Simulation summary

According to HSE06, Pb$_{2}$Nb$_{2}$O$_{7}$ (space group Cmc2$_{1}$) has a ρ of 7.492 g/cm³, a mean nearest-neighbour distance of 1.995 Å, a cell length a of 3.932 Å, a cell length c of 5.926 Å and a Pb-site bond distance averaged over the first neighbor shell of 2.772 Å.

At the GW (G₀W₀@HSE06) level, NBrCl (space group P-1) shows a computed band gap of 5.06 eV.

According to PET-OMAD-S (machine-learned potential), Be$_{4}$IrTl (space group F-43m) has a polycrystalline longitudinal sound velocity of 4.862 km s⁻¹, a speed of sound (shear waves, polycrystal) of 2.615 km s⁻¹ and a θ$_{D}$ from elastic constants of 391.2 K.

According to PET-OMAD-S (machine-learned potential), TiRu2CN2 (space group P-3m1) (remark: without LO-TO splitting) has a highest-frequency Γ mode without LO–TO splitting of 525 cm⁻¹.

At the r²SCAN level, Ta$_{2}$NbW$_{3}$ (space group Cmmm) shows a cell volume per atom of 16.8 Å³ per atom.

At the PBEsol level, half-Heusler CoNbSb shows an average DOS within approximately ±0.2 eV of the Fermi level of 1.532 states/eV per atom, an average Fermi velocity of 2.101 10⁵ m/s, a Drude plasma energy ħω_p averaged over directions of 3.868 eV and a ρ × λ (directional average) of 9.358 10⁻¹⁶ Ω m².

According to PBEsol, Ga$_{3}$NAs$_{2}$ (space group P3m1) (at a pressure of 6 GPa) (remark: doubtful) has an ab-plane electron-phonon resistivity at room temperature of 56.84 μΩ-cm, a phonon-limited resistivity along the c axis at room temperature of 133.4 μΩ-cm, an electron-phonon coupling strength λ of 0.183 and an electronic mean free path at room temperature of 11.94 nm.

At the r²SCAN level, B3 beryllium telluride (shear strain of +2.25% between the [110] and [001] directions) shows a lowest Γ-point phonon frequency excluding acoustic modes (imaginary reported as negative) of 448.2 cm⁻¹, a mean κ$_{lat}$ (T = 300 K) of 75.61 W/mK and a mean phonon thermal conductivity κ$_{ph}$ at room temperature, excluding phonon-isotope scattering of 147.1 W/mK.

At the r²SCAN level, AuNa$_{2}$Ag (space group I-4m2) shows an average DOS within approximately ±0.4 eV of the Fermi level of 0.272 states/eV per atom and a maximum zone-centre phonon frequency ω$_{max}$ of the modelled cell of 209.2 cm⁻¹.

As measured, Ba2BiTaO6 (R-3) has a band gap of 3.2 eV (film, 40 nm, optical absorption). At the HISS level, rhombohedral Ba$_{2}$BiTaO$_{6}$ ((10-10) plane strained biaxially by -2%) (remark: doubtful: the cells may differ in a second way, such as a distortion that only some of them made, so their differences needn't come from the stated change) shows a computed band gap of 3.78 eV.

At the HSE06 level, Hf$_{3}$Sn (space group Pm-3n) shows a B$_{0}$ of 115 GPa.

According to HSE06, Li$_{2}$BaCaSb$_{2}$ (space group P-3m1) has a ΔE$_{f}$ of -1.09 eV atom⁻¹.

According to HSE06, Ba$_{2}$IrNiO$_{6}$ (space group Fm-3m) ((001) plane strained biaxially by +1%) has a lowest Γ-point phonon frequency excluding acoustic modes (imaginary reported as negative) of 115.6 cm⁻¹.

According to evGW0@r2SCAN, TeSeO$_{6}$ (space group R-3) ([0001] axis strained uniaxially by -1.2%) has a computed minimum direct band gap of 3.170 eV.

In the lab, GaAs0.5Sb0.5 (alloy, F-43m) shows a band gap of 0.81 eV. According to M06-SX, Ga2AsSb (space group Pmm2) has a computed band gap of 0.64 eV.

At the PET-OMat-S (machine-learned potential) level, Ca3MgCu2 (space group P4/mmm) (+1% biaxial strain in the (100) plane) shows a lowest Γ-point phonon frequency excluding acoustic modes (imaginary reported as negative) of 65.68 cm⁻¹.